Simulation summary

Q: What does PBE give for T2-MgAl2C2 (P-3m1)?
A: The cell volume per atom is 11.6 A^3/atom.
Measurements on MgAl2C2 (P-3m1) find a volume of 11.49 Å³/atom (298 K, diffraction).

Q: What does PBE give for monoclinic NaSb (P21/c) (+1.5% strain applied along the [100] axis)?
A: The electron band mass is 0.24 m_0.

Q: What does optB86b-vdW give for trigonal SeTeW (P-3m1) (P-3m1 configuration, 25% heteroatomic pairs) (remark: doubtful: it includes the strain energy of another functional's geometry)?
A: The heat of formation is -0.26 eV/atom.

Task: estimate the r2SCAN result for Cs2PtAuO6 (Fm-3m) (at 10 GPa).
Answer: calculated band gap 0.00 eV

Q: What does HSE06 give for hexagonal AsInS2 (P-6m2) (constrained to the InSbS2 lattice)?
A: The calculated band gap is 0.00 eV.

Q: What does PBE+SOC give for rhombohedral BiHgO2 (R-3m)?
A: The calculated band gap is 0.00 eV.

Q: What does PBE give for CoPdNi (P3m1)?
A: The ħω_p,c is 5.400 eV, the ⟨ρλ⟩ (orientational average) is 6.154 10⁻¹⁶ Ω m², the in-plane ρλ product is 5.241 10⁻¹⁶ Ω m² and the c-axis resistivity–mean free path product is 9.448 10⁻¹⁶ Ω m².

Task: estimate the PBE result for tetragonal Co6MoTa (P4/mmm) (remark: doubtful).
Answer: net spin moment 0.15 μB/atom

Task: estimate the PBE result for a sheet of ordered In0.75Ga0.25Se0.75S0.25.
Answer: electron band mass 0.19 m_0

Task: estimate the MACE-MPA-0 (machine-learned potential) result for L12 Al3Lu (Pm-3m).
Answer: wavenumber of the lowest-lying optical phonon at the Brillouin zone centre (negative if imaginary) 168.5 1/cm

Q: What does PET-OMat-S (machine-learned potential) give for monoclinic AlN6Sc4Y (Cm)?
A: The cell volume per atom is 11.7 A^3/atom.

Q: What does PBE+D3 give for monoclinic ordered CuGa0.5Al0.5O2 (P2/m) (5 GPa) (remark: doubtful)?
A: The hole effective mass m_h* harmonically averaged over directions is 1.064 m_0.

Q: What does PBEsol give for zinc oxide?
A: The cell volume per atom is 12.0 A^3/atom.
Experimentally, it has a volume of 11.90 Å³/atom (298 K, diffraction).

Task: estimate the GW (G0W0@PBE) result for AlTaO4 (P-4m2) (at 4 GPa).
Answer: calculated minimum direct band gap 4.663 eV

Q: What does PBEsol give for hexagonal bismuth antimonide (P63mc)?
A: The ρ_calc is 6.894 g/cm³, the mean distance to the closest neighbouring atom is 2.978 Å, the unit-cell edge length a is 5.293 Å, the c-axis length is 6.568 Å and the smallest separation between any bismuth atom and another atom is 2.978 Å.
Experimentally, BiSb (R-3m) has a density of 8.392 g/cm³ (284.15 K, specific gravity of Bi-Sb alloy).

Q: What does LDA give for rhombohedral ordered PbSe0.25Te0.75 (R-3m) (+2.4% biaxial (0001) strain at constant perpendicular cell length)?
A: The mean distance to the closest neighbouring atom is 3.185 Å, the shortest bond length from Te to its first coordination sphere is 3.234 Å and the distance from tellurium to the furthest atom in its first coordination sphere is 3.241 Å.